[vdW-DF-cx] Sr2CdAgIn2 (space group Cm, #8): calculated bandgap = 0.00 eV
[HSE] La4NiIn3 (space group Pmm2, #25): calculated bandgap = 0.00 eV
[HISS] alpha-cristobalite germanium(IV) oxide, [100] axis strained uniaxially by +2.25%: calculated bandgap = 6.80 eV [expt.: unstrained GeO2 (rutile, P42/mnm): band gap = 4.6 eV (single crystal, spectroscopic ellipsometry)]
[HSE] NaAgLiSb (space group P63mc, #186): calculated bandgap = 0.36 eV
[HSE06@PBE] MgCdSSe (space group P3m1, #156): calculated bandgap = 2.66 eV
[r²SCAN+rVV10] Cu2CdGeS2Se2 (space group Fmm2, #42), (001) plane strained biaxially by -2.4%: calculated bandgap = 0.50 eV
[HSE12] MgCN2 (space group R-3m), +1.5% biaxial strain in the (0001) plane: calculated bandgap = 5.63 eV
[GW (G₀W₀@HSE06)] MgBi4O8 (space group P-1, #2), (001) plane strained biaxially by -1%: calculated bandgap = 2.56 eV
[HSE] ZnSc2GeN4 (space group I-4), on the lattice of ZnSc2SnN4: calculated bandgap = 3.75 eV
[GFN1-xTB (tight binding)] Ge2C3 (space group C2/m, #12) (remark: doubtful: the gap is so narrow that the bands may be crossed or inverted): calculated bandgap = 0.02 eV
[HSE] BeZnSeTe (space group R3m, #160), [1-100] axis strained uniaxially by +4.5%: calculated bandgap = 2.12 eV
[HSE] magnesium orthogermanate (space group Fddd, #70): calculated bandgap = 4.97 eV [expt.: Mg2GeO4 (spinel, Fd-3m): optical gap = 5.1 eV (film, spectroscopic ellipsometry)]